| Crystal | Symmetry | System | Theory | Cell volume per atom [Å³/atom] | observed |
|---|---|---|---|---|---|
| BN | Fmm2 | - | LDA | 8.8 | BN (F-43m): volume = 5.91 Å³/atom (diffraction) |
| Ga3AlO6 | #8 | -0.8% uniaxial deformation along [010] | PBE | 10.6 | - |
| Mg3ZnS4 | #221 | biaxially strained by -2.25% in the (001) plane | r2SCAN | 16.7 | - |
| YCr4Si2 | #136 | - | PBE | 14.3 | - |
| InCoTeSe | #156 | - | PBEsol | 22.2 | - |
| BaCaF2I2 | #160 | - | PBE+D3 | 28.9 | - |
| Cd4ZnTe5 | #44 | biaxially strained by -3% in the (001) plane | PBE | 33.9 | - |
| GeS | R3m | -2% biaxial strain in the (0001) plane | LDA | 18.3 | unstrained GeS (Pnma): volume = 20.48 Å³/atom (diffraction) |
| Si3C2Ge | I-4m2 | -3% biaxial strain in the (001) plane | PET-OMAD-S (machine-learned potential) | 12.8 | - |
| o-hafnium oxide | #29 | -1.6% uniaxial deformation along [010] | PBEsol | 10.8 | unstrained HfO2 (P21/c): volume = 11.53 Å³/atom (diffraction) |
| AlMoCo6 | #187 | - | PBE | 11.5 | - |
| CdZn2S3 | #146 | biaxially strained by -2% in the (0001) plane | Stillinger-Weber (force field) | 20.9 | - |